First-principles data

| Formula | Symmetry | System | Theory | Remark | Result | measured |
|---|---|---|---|---|---|---|
| NiAs-type VS | - | - | TPSS | - | volume 13 Å³/atom | volume = 14.21 Å³/atom (diffraction) |
| InGaZnO₄ | R3m | -3% biaxial strain in the (0001) plane | PBEsol on HSE06 bands + spin-orbit coupling | - | electron mobility at 300 K (mean over directions) 325.6 cm²/(V s); electron mobility at 300 K (in the strained plane, on average) 334.3 cm²/(V s); electron mobility at 300 K (normal to the strained plane) 308.4 cm²/(V s) | InGaZnO4 (amorphous): electron mobility = 15 cm²/(V s) (Hall mobility, high-quality film, as deposited, 3-5e19 carriers per cm3) |
| ordered In₀.₅Ga₀.₅Se | P3m1 | +3% shear strain between [11-20] and [0001] | vdW-DF | - | energy relative to the unstrained cell 0.412 meV/atom; shear stress 0.138 GPa | - |
| VRuPt₂ | P4/mmm | - | DFT-PBEsol | - | lowest optical phonon at the zone centre (negative if imaginary) 97.33 cm⁻¹ | - |
| ordered Ga₀.₇₅Al₀.₂₅P₀.₅As₀.₅ | R3m | +1% biaxial strain in the (11-20) plane | DFT-PBEsol | without LO-TO splitting | highest zone-center phonon frequency 423 cm-1 | - |
| GeC₃ | Imm2 | - | DFT (r2SCAN) | - | volume 9 Å³/atom | - |
| Ag5Sn | C2 | - | DFT-PBEsol | - | density of states within about 0.2 eV of the Fermi level 0.273 states/eV per atom; shear modulus (Hill average) 27.86 GPa; Young's modulus (Hill average) 76.96 GPa; Poisson's ratio (Hill average) 0.381; longitudinal speed of sound in a polycrystal 3.743 km/s; transverse speed of sound in a polycrystal 1.640 km/s | - |
| SrCa₂Ni₃Si₆ | C2/m | - | MACE-MPA-0 (machine-learned potential) | - | transverse speed of sound in a polycrystal 3.701 km/s; elastic Debye temperature 467.2 K | - |